{"compound": "hexagonal AlBNP", "space_group": "P6̄m2, no. 187", "method": "HSE", "calculated lowest direct bandgap [eV]": 0.803}
{"compound": "CdZnSe2", "space_group": "P3m1", "system": "on the lattice of CdZnS2", "method": "LDA", "calculated lowest direct bandgap [eV]": 0.808, "measured": "unstrained CdZnSe2 (alloy, F-43m): band gap = 2.1 eV (experimental value quoted from Adachi's 2009 compilation)"}
{"compound": "monoclinic ordered In₀.₅Ga₀.₂₅Al₀.₂₅N", "space_group": "Cm, no. 8", "method": "HSE06@PBE", "calculated lowest direct bandgap [eV]": 1.801}
{"compound": "cubic HfPtSi", "space_group": "F4̄3m, no. 216", "system": "+1% uniaxial strain parallel to [001]", "method": "GW (G0W0@PBE)", "calculated lowest direct bandgap [eV]": 2.373}
{"compound": "monoclinic ordered Mg₀.₂₅Zn₀.₇₅S", "space_group": "Pm, no. 6", "system": "+1.2% uniaxial strain parallel to [010]", "method": "HSE06@PBE", "calculated lowest direct bandgap [eV]": 3.550, "measured": "Mg0.25Zn0.75S (alloy, P63mc): band gap = 3.95 eV (film, 300 K, optical transmission)"}
{"compound": "monoclinic Mg₂CdCaSe₄", "space_group": "Cm, no. 8", "system": "(001) in-plane biaxial strain of +1%", "method": "HSE06@PBE", "calculated lowest direct bandgap [eV]": 2.740}
{"compound": "tetragonal Ca₄ZnO₅", "space_group": "I4/mmm, no. 139", "system": "+3% uniaxial strain parallel to [001]", "method": "GGA-PBE", "calculated lowest direct bandgap [eV]": 2.335}
{"compound": "10H-zinc sulfide", "method": "r²SCAN", "calculated lowest direct bandgap [eV]": 2.579, "measured": "ZnS (zincblende, F-43m): band gap = 3.8 eV (direct)"}
{"compound": "orthorhombic Pb₂BiTaO₆", "space_group": "Pmm2, no. 25", "method": "r2SCAN+rVV10", "calculated lowest direct bandgap [eV]": 1.803}
{"compound": "InScO3", "space_group": "R32", "system": "+2.25% shear strain between [1-100] and [0001]", "method": "HSEsol", "calculated lowest direct bandgap [eV]": 4.646}
{"compound": "tetragonal tin disulfide", "space_group": "I4̄2d, no. 122", "method": "revPBE", "calculated lowest direct bandgap [eV]": 2.028, "measured": "SnS2 (CdI2 type, P-3m1): smallest direct gap = 2.88 eV (single crystal, forbidden direct transitions, optical absorption)"}
{"compound": "Sn4S7Se", "space_group": "P3m1", "method": "HSE06@PBE", "calculated lowest direct bandgap [eV]": 1.917}
{"compound": "Ga4TeSe3", "space_group": "P3m1", "system": "-1.5% uniaxial strain along [1-100]", "method": "HSE06@PBE", "calculated lowest direct bandgap [eV]": 1.129}
{"compound": "BaHfO2F2", "space_group": "R3m", "system": "at 3 GPa", "method": "HSE06@PBE", "calculated lowest direct bandgap [eV]": 6.459}
{"compound": "tetragonal cadmium gallium telluride", "space_group": "I4̄, no. 82", "system": "keeping the CdIn₂Te₄ lattice", "method": "r²SCAN", "calculated lowest direct bandgap [eV]": 1.231}
{"compound": "monoclinic molybdenum dibromide dioxide", "space_group": "Cc, no. 9", "system": "+3% shear, axes [001] and [010]", "method": "HSE06@PBE", "calculated lowest direct bandgap [eV]": 2.314}
{"compound": "MgZnO2", "space_group": "R3m", "system": "+1.2% biaxial strain in the (0001) plane", "method": "r²SCAN", "calculated lowest direct bandgap [eV]": 2.186, "measured": "MgZnO2 (alloy, P63mc): band gap = 4.5 eV (film)"}
{"compound": "orthorhombic PbSi₂C₃", "space_group": "Imm2, no. 44", "system": "+0.8% uniaxial strain parallel to [010]", "method": "PBE0@PBE", "calculated lowest direct bandgap [eV]": 2.093}
{"compound": "1T-tin diselenide", "method": "GW (G0W0@PBE)", "calculated lowest direct bandgap [eV]": 1.350, "measured": "smallest direct gap = 1.62 eV (CdI2 type (C6), direct transition, optical absorption)"}
{"compound": "trigonal ordered Mg₀.₁Cd₀.₁Zn₀.₈Se", "space_group": "P3m1, no. 156", "system": "(101̄0) in-plane biaxial strain of -1.5%", "method": "LDA", "calculated lowest direct bandgap [eV]": 0.744}
{"compound": "Cd4SSeTe2", "space_group": "Pm", "system": "at 1 GPa", "method": "HSE06@PBE", "calculated lowest direct bandgap [eV]": 0.800}
{"compound": "orthorhombic La₂TiO₅", "method": "GGA-PBE", "calculated lowest direct bandgap [eV]": 3.482}
{"compound": "trigonal ordered Cd₀.₅Hg₀.₅S", "space_group": "P3m1, no. 156", "method": "HSE06+D3(BJ)", "calculated lowest direct bandgap [eV]": 1.242}
{"compound": "monoclinic PtPdF₈", "space_group": "C2, no. 5", "system": "+0.5% uniaxial strain parallel to [100]", "method": "HSE06@PBE", "calculated lowest direct bandgap [eV]": 2.432}